First-principles data

According to HSE06+BSE, CaO5Sr4 (space group I4/m) has a refractive index at 589 nm with excitons of 1.953.
At the G0W0+BSE level, In3LaO12Y4 (space group P-1) shows a refractive index at 589 nm with excitons of 2.135.
According to HSE06+BSE, K2NiF4-type calcium orthogermanate (space group I4/mmm) (+1.5% biaxial strain in the (001) plane, other dimensions held) has a refractive index at 589 nm with excitons of 2.033.
At the HSE06+BSE level, CdZrO3 (cadmium zirconate) (space group Pnma) shows a refractive index at 589 nm with excitons of 2.249.
According to HSE06+BSE, La3YLu2O9 (space group P3m1) (-3% biaxial strain in the (10-10) plane) has a refractive index at 589 nm with excitons of 2.164.
At the HSE06+BSE level, BaSnHf2O6 (space group Fm-3m) shows a refractive index at 589 nm with excitons of 2.639.
According to HSE06+BSE, HNbSSe (space group R3m) (-4.5% uniaxial strain along [11-20]) has a refractive index at 589 nm with excitons of 3.774.
At the HSE06+BSE level, beta-PbO (space group Pbcm) shows a refractive index at 589 nm with excitons of 2.839. When it is measured, the refractive index is 2.61 (mineral optics).
According to HSE06+BSE, GaMgN3Si (space group Cc) (+2% biaxial strain in the (001) plane) has a refractive index at 589 nm with excitons of 2.254.
At the HSE06+BSE level, InTaO4 (indium tantalate) (space group Cmcm) (-2.4% biaxial strain in the (001) plane) shows a refractive index at 589 nm with excitons of 1.972.
According to HSE06+BSE, wurtzite magnesium telluride (space group P6_3mc) has a refractive index at 589 nm with excitons of 2.778.
At the HSE06+BSE level, cubic Ba2BiO6Ta (at 10 GPa) shows a refractive index at 589 nm with excitons of 2.379.